crystal  symmetry  case  theory  remark  result  expt.
beta-beryllia  -  -1% [001] uniaxial strain  r2SCAN meta-GGA  -  mean transverse strain ε_trans 0.232 %  -
Y3Fe2Zn  P4/mmm  -  DFT (PBEsol)  -  lattice parameter along the a axis 3.393 angstrom; c lattice constant 10.27 angstrom; D_calc 6.236 g/cm^3; avg. NN distance rNN 2.922 angstrom  -
InCu2  C2/c  -  HSE06 hybrid DFT  -  E_form -0.01 eV/atom  InCu2 (η, P63/mmc): formation enthalpy -24 kJ/mol, or -0.0829 eV/atom
Ca4ZnCuO6  C2/m  -  r2SCAN meta-GGA  doubtful  electron effective mass 2.18 m_e  -
Al3In4P7  R3m  -  DFT (PBEsol)  -  lowest zone-centre optic mode frequency (negative when imaginary) 33.33 cm-1  -
Mo2Y5LaO12  P1  -  r2SCAN meta-GGA  -  ω_max(Γ) of the simulation cell 618.4 cm-1; max. atomic spin moment ms 1.962 Bohr magnetons; Y3MoO6–La3MoO6 mixing energy (R-3 endmembers as reference) 6.806 meV atom⁻¹  -
ordered Rb0.2K0.8F  C2/m  -  r2SCAN0  -  calculated bandgap 9.35 eV  -
GaInScN3  P3m1  +0.75% [0001] uniaxial strain  TM  -  volume per atom 11.3 Å³/atom  -
InY2S  R-3m  -  HSE06 hybrid DFT  without LO-TO splitting  highest optical phonon frequency at Γ 305 cm-1  -
Ti4GaSn  P-6m2  -4.5% biaxial strain in the (11-20) plane  mBEEF  -  volume per atom 15.9 Å³/atom  -
scandium sesquisulfide (Sc2S3)  P-3m1  -  r2SCANh  -  calculated direct band gap 3.264 eV  Sc2S3 (Fddd): band gap 2.8 eV
C49 hafnium disilicide  -  biaxial ε∥ = +1.5%, (010) plane  r2SCAN+rVV10+SOC  -  DOS within ~0.2 eV of EF 0.229 states/eV per atom; strain energy per atom 6.902 meV atom⁻¹; average in-plane stress (tensile positive) 4.566 GPa  -
SnTiS2Se2  Pm  at 4 GPa  rVV10  -  DOS within ~0.2 eV of EF 0.293 states/eV per atom  -
Cd3PbSeTe3  Pmm2  -  EV93  -  one-third of the trace of the high-frequency dielectric tensor 7.212; mean long-wavelength refractive index 2.686  -
Sn2Mg2Sr  I4/mmm  +2.4% [110] uniaxial strain  r2SCAN-L  -  DOS within ~0.2 eV of EF 0.290 states/eV per atom; strain energy per atom 1.918 meV atom⁻¹; uniaxial tensile stress (negative in compression) 0.999 GPa  -
TaY3Se7  Cmcm  -  HSE06 hybrid DFT  doubtful  electron effective mass 0.48 m_e  -
CdCu2SiO4  C2/m  -  r2SCAN meta-GGA  -  electron effective mass 0.50 m_e  -
AgInTe2  I-42d  -2.4% biaxial strain in the (100) plane  r2SCAN meta-GGA  -  volume per atom 33.5 Å³/atom  unstrained AgInTe2 (I-42d): volume 33.02 Å³/atom (diffraction)
ordered RbLaS0.5Se1.5  P3m1  -  SevenNet-0+D3(BJ) (machine-learned potential)  -  elastic stiffness c44 18.91 GPa; νH 0.292; polycrystalline longitudinal elastic wave velocity vl 3.600 km s⁻¹; transverse wave speed cT in a polycrystalline solid 1.950 km s⁻¹; θD^el 203.2 K  -
MgCd3SeTe3  Pmm2  +2% uniaxial strain along [010]  PBE0-1/3  -  calculated direct band gap 2.909 eV  -
ordered Sn0.75Ge0.25O2  Cmmm  -  HSE06 hybrid DFT  -  calculated direct band gap 2.868 eV  -
Pb2SnPd6Ca3  Immm  -  optB88-vdW  -  volume per atom 20.6 Å³/atom  -
HgZnCuBS4  I-4  -  DFT-LDA  -  E_form -0.58 eV/atom  -
HgKLiTe  F-43m  -  AM05  -  volume per atom 27.9 Å³/atom  -